crystal, symmetry, case, theory, remark, result, measured
Nb5Mo3, "R32, No. 155", -, LDA, -, atomic volume 16.9 A^3/atom, -
Ni2CuAl3, "P4mm, No. 99", +0.8% uniaxial strain along [001], PBE, -, D(E) averaged from about 0.2 eV below to about 0.2 eV above E_F 0.352 states/eV per atom, -
Ga4TeSeS2, P3m1, -2% uniaxial strain along [1-100], PBE+D3(BJ), -, energy relative to the unstrained structure 2.714 meV/atom; stress along the uniaxial loading direction (positive for tension) -1.697 GPa, -
RuPdGe, "P4/nmm, No. 129", "+3% biaxial strain in the (001) plane, other dimensions held", PBE, -, calculated bandgap energy 0.00 eV, -
Sc2GaAlO6, "P-6m2, No. 187", -1.2% biaxial strain in the (0001) plane, PBEsol, -, a-axis length 3.215 Å; c-axis lattice parameter 11.74 Å; volumetric mass density 4.464 g cm⁻³; average distance from each atom to its closest neighbor 1.935 Å; minimum first-shell coordination distance d_min of O 1.856 Å; maximum first-shell O–neighbour separation r_max 2.115 Å, -
In2CTe, "R-3m, No. 166", -, RPBE, doubtful: it includes the strain energy of another functional's geometry, formation enthalpy 0.67 eV atom⁻¹, -
sodium metaniobate (NaNbO3), "R3m, No. 160", -, LDA, -, atomic volume 12.0 A^3/atom, NaNbO3 (Pbcm): volume = 11.92 Å³/atom (diffraction)
rock-salt scandium monoselenide, -, +2.4% uniaxial strain along [111], MACE-MPA-0 (machine-learned potential), -, energy relative to the unstrained structure 2.006 meV/atom; stress along the uniaxial loading direction (positive for tension) 1.319 GPa, -
potassium tetrachloridoferrate(III) (KFeCl4), "P21/c, No. 14", spins ferromagnetic, PBE0, -, maximum site-projected spin moment 3.913 Bohr magnetons, -
LiCH3O3, Pna21, -, PBEsol+D3, doubtful, directionally averaged hole effective mass (harmonic mean) 5.385 m₀, -
Na3Li2F5, "R-3m, No. 166", +4.5% uniaxial strain along [0001], PBEsol, -, a-axis length 3.064 Å; c-axis lattice parameter 40.09 Å; volumetric mass density 2.719 g cm⁻³; average distance from each atom to its closest neighbor 2.186 Å; minimum first-shell coordination distance d_min of Li 2.120 Å; maximum first-shell Li–neighbour separation r_max 2.120 Å, -
MgZn5Se3Te3, "P3m1, No. 156", +3.38% shear strain between [11-20] and [0001], PBE+U, doubtful: the differences between the cells may be largely numerical noise or rounding, electron band mass 0.13 m₀, -
GdCuSb2, "P4/nmm, No. 129", -0.5% biaxial strain in the (100) plane, CHGNet 0.3.0 (machine-learned potential), -, energy relative to the unstrained structure 0.214 meV/atom; avg. in-plane stress (+ = tension) -0.310 GPa, -
In4SbAs3, "P-43m, No. 215", +1.12% shear strain between [110] and [001], PBEsol, -, average distance from each atom to its closest neighbor 2.670 Å; minimum first-shell coordination distance d_min of In 2.655 Å; maximum first-shell In–neighbour separation r_max 2.776 Å, -
BaSrTi2O6, Cm, +4.5% shear strain between [100] and [010], PBEsol, -, calculated bandgap energy 1.97 eV, "Ba0.5Sr0.5TiO3 (alloy, Pm-3m): optical gap = 3.96 eV (film)"
HfZrTiN3, "Imm2, No. 44", +0.8% biaxial strain in the (001) plane, PET-MAD-S 1.6 (machine-learned potential), -, energy relative to the unstrained structure 1.930 meV/atom; avg. in-plane stress (+ = tension) 3.432 GPa, -
Mn3Fe3Sn2N2, "P-4m2, No. 115", "+1.6% biaxial strain in the (100) plane, other dimensions held", PBEsol, -, D(E) averaged from about 0.2 eV below to about 0.2 eV above E_F 0.869 states/eV per atom; DOS spin polarization near E_F -17.64 %; maximum site-projected spin moment 2.518 Bohr magnetons, -
KCo2Zn9, "P6/mmm, No. 191", at 3 GPa, LDA, doubtful: the cell's symmetry or starting geometry may have kept it from a lower structure, D(E) averaged from about 0.4 eV below to about 0.4 eV above E_F 0.530 states/eV per atom, -
Fe3GaN, Pm-3m, -, PBEsol, doubtful, net magnetic moment μ 0.92 Bohr magnetons per atom, -
KZnLaH6, P3m1, -, PBEsol, -, volumetric mass density 4.263 g cm⁻³; average distance from each atom to its closest neighbor 1.963 Å; a-axis length 5.175 Å; average distance from the La site to its 3 nearest neighbors 2.422 Å, -
Ga4Al2SbPAs4, "C2, No. 5", +2% biaxial strain in the (001) plane, PBEsol, -, electron band mass 0.05 m₀, -
Sr2HfSnO6, I4/m, +3% biaxial strain in the (001) plane, HSE06@PBE, -, calculated bandgap energy 5.50 eV, -
ScGe2InTe5, "P3m1, No. 156", -, rev-vdW-DF2, doubtful, D(E) averaged from about 0.2 eV below to about 0.2 eV above E_F 0.152 states/eV per atom, -
Sn2PtS6, "P-3m1, No. 164", -, PET-OMat-S+D3(BJ) (machine-learned potential), -, elastic constant C44 14.06 GPa; ν_H 0.239, -